As measured, KBr (Fm-3m) has a band gap of 7.6 eV. PBE0 predicts that rock-salt KBr (space group Fm-3m) has a calculated minimum direct energy gap of 6.24 eV.
PBE predicts that RbBiGeS4 (space group P21/c) has a calculated minimum direct energy gap of 2.04 eV.
As measured, NdVO4 (I41/amd) has an optical gap of 3.72 eV (zircon, single crystal, 298 K, UV-vis absorption). LC-ωPBE gives tetragonal NdVO4 (space group I4_1/amd) (structure from r2SCAN relaxation) (remark: 4f levels left out) a calculated minimum direct energy gap of 9.99 eV.
In experiments on BiSI (Pnma), the smallest direct gap is 1.63 eV (room-temperature photoluminescence peak). G0W0@PBE gives demicheleite-(I) (BiSI) (space group Pnma) (lattice parameters and atomic positions from r2SCAN+rVV10) a calculated minimum direct energy gap of 2.51 eV.